Task: estimate the PBEsol result for cubic Li2S.
Answer: density 1.691 g/cm³
Experiment gives it a density of 1.64 g/cm³ (cubic, 298 K).

Q: What does PET-OMAD-S (machine-learned potential) give for layered LiCoO2 (R-3m) (at 15 GPa)?
A: The atomic volume is 7.3 Å3/atom.
Experiment gives LiCoO2 (R-3m) at ambient pressure a volume of 8.06 Å³/atom (diffraction).